With LDA, we obtain for MgSc2SeSTe2 (P1) a ΔEf of -1.18 eV atom⁻¹.

With HSE06, we obtain for AlB2N3 (P3m1) a theoretical direct band gap of 5.728 eV.

With r²SCAN, we obtain for SrRu2As2 (I4/mmm) an average DOS within approximately ±0.2 eV of the Fermi level of 0.333 states/eV per atom, a free-carrier plasma energy averaged over all directions of 3.449 eV, an in-plane Drude plasma frequency of 3.513 eV, a c-axis unscreened plasma energy of 3.316 eV, a product of resistivity and electron mean free path, averaged over directions of 23.03 10⁻¹⁶ Ω m² and a basal-plane resistivity scaling figure of merit (ρ0λ) of 22.76 10⁻¹⁶ Ω m².

With rev-vdW-DF2, we obtain for NbPt2 (Immm) (remark: without LO-TO splitting) a highest phonon wavenumber at q = 0 (without LO–TO splitting) of 197 cm^-1.

With DD-PBE0, we obtain for wurtzite MgTe (P63mc) a theoretical direct band gap of 3.682 eV. In the lab, MgTe (P63mc) shows a band gap of 3.49 eV (β, wurtzite, direct).

With HSE06, we obtain for MgBe2HgTe4 (P-42m) (remark: doubtful: the cell and its end members may not have kept one structure) a mixing energy relative to Be3HgTe4 and Mg3HgTe4 in the P-43m structure of 17.96 meV/atom.

With GGA-PBEsol, we obtain for CsGaSe2 (C2/c) a static εr of 9.3.

With r²SCAN, we obtain for CsMg4PAs2 (P4/mmm) a volume per atom of 26.3 Å3/atom.

Calculations on CoBi2O6 (P-31m) with r²SCAN (remark: doubtful: two programs disagree under PBEsol) yield an average DOS within approximately ±0.2 eV of the Fermi level of 0.278 states/eV per atom and a largest local magnetic moment (spin contribution) of 2.707 μB.

With r²SCAN, we obtain for Hf2ZrCN (R3m) an average DOS within approximately ±0.2 eV of the Fermi level of 0.608 states/eV per atom, a free-carrier plasma energy averaged over all directions of 3.071 eV, an in-plane Drude plasma frequency of 3.174 eV, a c-axis unscreened plasma energy of 2.853 eV, a product of resistivity and electron mean free path, averaged over directions of 15.26 10⁻¹⁶ Ω m² and a basal-plane resistivity scaling figure of merit (ρ0λ) of 14.52 10⁻¹⁶ Ω m².

Calculations on ordered AlP0.6Sb0.4 (R3m) with r2SCAN+D4 yield a volume per atom of 23.6 Å3/atom.

With GGA-PBEsol, we obtain for LaMo2Sn2C (P4/mmm) a wavenumber of the lowest-lying optical phonon at the Brillouin zone centre (negative if imaginary) of 38.47 cm^-1.

With SevenNet-l3i5 (machine-learned potential), we obtain for Y2Sc4In2PN (I4/mmm) a ΔEf of -0.95 eV atom⁻¹.

With HSE12s, we obtain for CuCd2GaTe4 (I-4) a theoretical direct band gap of 1.397 eV, a hole conductivity effective mass (directional harmonic mean) of 0.219 mₑ, a modulus of rigidity (Hill average) of 19.77 GPa, a VRH Young's modulus of 51.69 GPa, an elastic stiffness c11 of 62.35 GPa and an elastic stiffness c12 of 36.79 GPa.

Calculations on Ca2OTe (I-42d) with r²SCAN yield a wavenumber of the lowest-lying optical phonon at the Brillouin zone centre (negative if imaginary) of 73.62 cm^-1.

Calculations on Zr2ZnN (R-3m) with HSE06 yield a wavenumber of the lowest-lying optical phonon at the Brillouin zone centre (negative if imaginary) of 122.3 cm^-1.

Calculations on MgCu2GeTe3Se (Cm) with HSE06 yield a theoretical electronic band gap of 1.00 eV.

Calculations on Mg2Pb5S4Se3 (R3m) with BEEF-vdW (remark: doubtful: it includes the strain energy of another functional's geometry) yield a ΔEf of -0.77 eV atom⁻¹.

Calculations on pyrite-type SiO2 (Pa-3) (at 1.5 GPa) with r²SCAN (remark: without LO-TO splitting) yield a highest phonon wavenumber at q = 0 (without LO–TO splitting) of 836 cm^-1. Experimentally, SiO2 (P42/mnm) at ambient pressure has a highest zone-centre phonon of 966.2 cm⁻¹ (Raman).

With GGA-PBEsol, we obtain for palmierite-type Ba3P2O8 ([1-100]–[11-20] shear strain: +2.25%) a static εr of 16.0.

With GGA-PBEsol, we obtain for Y6BiO12 (R-3) (under biaxial strain of -1.5% in the (11-20) plane) a volume per atom of 13.5 Å3/atom.

Calculations on Rb2KInBr4 (P2/m) (uniaxial [001] strain of +2%) with r²SCAN yield a strain energy per atom of 0.624 meV/atom and a tension-positive uniaxial stress of 0.264 GPa.

Calculations on CoWF6 (R-3) with optB88-vdW yield an average DOS within approximately ±0.2 eV of the Fermi level of 0.744 states/eV per atom, a DOS spin polarization near EF of -100 % and a largest local magnetic moment (spin contribution) of 2.399 μB.

With r²SCAN, we obtain for AgGeSeF (P4/nmm) a theoretical direct band gap of 1.626 eV.

Calculations on L12 VIr3 (under 3 GPa pressure) with HSE12+SOC (remark: without LO-TO splitting) yield a highest phonon wavenumber at q = 0 (without LO–TO splitting) of 203 cm^-1.

With MACE-MPA-0 (machine-learned potential), we obtain for Cd2Mg3ZnS6 (P1) a volume per atom of 23.6 Å3/atom.

Calculations on TaWV2S8 (Pmm2) (under biaxial strain of +1.6% in the (010) plane) with r2SCAN+D3(BJ) yield an average DOS within approximately ±0.4 eV of the Fermi level of 0.279 states/eV per atom, a DOS spin polarization near EF of -30.30 %, a largest local magnetic moment (spin contribution) of 1.306 μB, a strain energy per atom of 7.116 meV/atom and a mean biaxial stress (tension positive) of 3.851 GPa.

Calculations on ZnGa2S2Te2 (P1) with r²SCAN yield a hole conductivity effective mass (directional harmonic mean) of 0.560 mₑ.

With HSE06+D3(BJ), we obtain for ordered PtSe0.75S1.25 (P3m1) (remark: doubtful: it relaxed to a cell whose proportions differ from the given one's by over 8%) a wavenumber of the lowest-lying optical phonon at the Brillouin zone centre (negative if imaginary) of 118.7 cm^-1.

Calculations on Cs2SeI4 (I4/mmm) (under biaxial strain of +3% in the (001) plane) with TM yield a theoretical electronic band gap of 1.73 eV.

With GGA-PBEsol, we obtain for Cs3Ta2BiO9 (P-3m1) a ΔEf of -2.02 eV atom⁻¹.

With GGA-PBEsol, we obtain for PdNi2Al (P4/mmm) (under uniaxial strain of -1.5% in the [001] direction, other dimensions fixed) a magnetization M of 0.15 μB/atom.